niobium (Nb) by WC+SOC → calculated band gap 0.00 eV; vs lab value: band gap = 0 eV (a metal, no gap)
hexagonal germanium dioxide by PBE → volume 14.4 Å³ per atom; vs lab value: volume = 13.53 Å³/atom (diffraction)
MnCo3 in Pm-3m, no. 221 by MACE-MPA-0 (machine-learned potential) (remark: not the ground state) → volume 11.2 Å³ per atom
Nb2CN in C2/m, no. 12, -1.5% biaxial strain in the (001) plane by PBE → longest distance from N to its first shell of neighbours 2.298 Å, strain normal to the (001) plane 1.087 %
SnSi4 in Cm, no. 8, +1% biaxial strain in the (010) plane by WC → calculated smallest direct gap 0.414 eV
GeZrSnS6 in P3m1, no. 156, on the lattice of HfZrSnS6 by PBE → density of states within about 0.2 eV of the Fermi level 0.554 states/eV per atom
HfZrTaN3 in P3m1, no. 156, at 20 GPa by PBE → lattice constant a 3.134 Å, lattice constant c 15.28 Å, density 12.59 g/cm³, mean distance to the nearest neighbour 2.197 Å, shortest distance from Hf to its first shell of neighbours 2.197 Å, longest distance from Hf to its first shell of neighbours 2.227 Å
Pb2HfTiO6 in P4mm, no. 99 by PBEsol → density 9.133 g/cm³, mean distance to the nearest neighbour 2.044 Å, lattice constant a 5.640 Å, lattice constant c 4.211 Å, shortest distance from Pb to another atom 2.525 Å
ScGe2SbTe5 in P3m1, no. 156 by rev-vdW-DF2 (remark: doubtful) → electron effective mass 0.26 electron masses
ZrSiO4 in F-43m by PBE → electron effective mass 0.67 electron masses
hcp copper in P6_3/mmc, no. 194 by r²SCAN → volume 11.5 Å³ per atom; vs lab value: Cu (Fm-3m): volume = 11.79 Å³/atom (293 K, diffraction)
cubic strontium zirconate in Pm-3m, no. 221 by PBEsol → electron effective mass 0.49 electron masses